MS2 run on famatinite-type Cu3SbSe4 finished: isotropic shear modulus = 21.9 GPa, isotropic Young's modulus = 59.1 GPa, isotropic Poisson's ratio = 0.349, elastic constant C11 = 84.2 GPa, elastic constant C12 = 56.1 GPa, elastic constant C13 = 55.8 GPa; vs measured: shear modulus 19 GPa (298 K), Young's modulus 53 GPa (298 K), Poisson's ratio 0.3 (polycrystal, 96.6% dense, 295 K, from measured sound velocities)
revPBE run on NbS2Cl2 (No. 12) (remark: it relaxed far from the starting structure) finished: lattice constant a = 6.474 Å, lattice constant b = 11.280 Å, lattice constant c = 9.800 Å, cell angle β = 113.66 degrees; vs measured: a = 6.278, b = 11.091, c = 6.693 Å (crystal structure determination, on the paper's own axes)
PBEsol with its own U and V run on CdCl2-type CoCl2, cell and atomic positions from r²SCAN+U+rVV10 finished: spin moment of Co = 2.68 μB; vs measured: ordered moment 3.1 μB (rhombohedral, for Co, neutron diffraction)
vdW-DF3-opt2 run on cubic ScF3 finished: bulk modulus = 94 GPa; vs measured: bulk modulus 60 GPa (powder, high-pressure diffraction in silicone oil)
PBE+U run on tetragonal CeVO4 (No. 141) finished: lattice constant a = 7.367 Å, lattice constant c = 6.480 Å; vs measured: a = 7.399, c = 6.496 Å (zircon)
optB86b-vdW run on CsCl-type ScRh finished: volume = 16.4 Å³/atom; vs measured: volume 16.45 Å³/atom (diffraction)
optB88-vdW run on Ti4Ni2O (Fd-3m) finished: volume = 12.8 Å³/atom; vs measured: volume 12.98 Å³/atom (diffraction)
revPBE+D3 run on M'-type YTaO4 finished: formation energy = -3.22 eV/atom; vs measured: formation enthalpy -2067 kJ/mol (M' monoclinic, powder, 298 K, oxide melt solution calorimetry with literature oxide enthalpies)
rev-vdW-DF2 run on Nb2C (No. 62) finished: formation energy = -0.55 eV/atom; vs measured: Nb2C (α, orthorhombic): formation enthalpy -186.3 kJ/mol, or -0.6436 eV/atom
DFT (r2SCAN) run on α-V2O5 (Pmmn) finished: calculated least direct gap = 2.45 eV; vs measured: smallest direct gap 2.3 eV (powder, diffuse reflectance)
vdW-DF2 run on ThCr2Si2-type BaPd2As2 finished: lattice constant a = 4.716 Å, lattice constant c = 10.900 Å; vs measured: a = 4.486, c = 10.315 Å (high-temperature form, ThCr2Si2 type)
DFT (r2SCAN) run on Rb4Ge(P2S6)2 (No. 15) finished: calculated least direct gap = 2.58 eV
optB86b-vdW run on YAB (YAl3(BO3)4) finished: lattice constant a = 9.334 Å, lattice constant c = 7.237 Å; vs measured: a = 9.295, c = 7.243 Å (huntite type, single crystal, X-ray diffraction)
r2SCAN+D4 run on VCl3 (R-3) finished: formation energy = -1.69 eV/atom; vs measured: formation enthalpy -581.2 kJ/mol (hexagonal, 298 K)
PBE0 run on NaCl-type DyAs finished: volume = 24.4 Å³/atom; vs measured: volume 24.14 Å³/atom (diffraction)
MS2 run on K2WO4 (No. 12) finished: formation energy = -2.21 eV/atom; vs measured: formation enthalpy -1510.3 kJ/mol